* sulvanite Cu3NbTe4 (P-43m, no. 215): PET-OMAD-S (machine-learned potential) atomic volume 25 Å³/atom
* rock-salt LaAs: MACE-MPA-0 (machine-learned potential) atomic volume 30 Å³/atom [measured: volume 28.72 Å³/atom (diffraction)]
* zinc-blende AlAs, at 1.5 GPa: r2SCAN meta-GGA atomic volume 23 Å³/atom [measured: AlAs (F-43m) at ambient pressure: volume 22.67 Å³/atom (diffraction)]
* MoP (P-6m2): PET-OMAD-S (machine-learned potential) atomic volume 14 Å³/atom [measured: volume 14.35 Å³/atom (diffraction)]
* zinc-blende GaSb (F-43m), +1% biaxial strain in the (001) plane: DFT (PBEsol) atomic volume 29 Å³/atom
* Hf2Pd (I4/mmm, no. 139), -1% biaxial strain in the (001) plane: SevenNet-0 (machine-learned potential) atomic volume 19 Å³/atom [measured: unstrained Hf2Pd (I4/mmm): volume 19.48 Å³/atom (diffraction)]
* ZnTeO4 (P2/c): DFT (PBEsol) atomic volume 11 Å³/atom
* L12 NbRh3: DFT (PBE) atomic volume 15 Å³/atom [measured: volume 14.43 Å³/atom (diffraction)]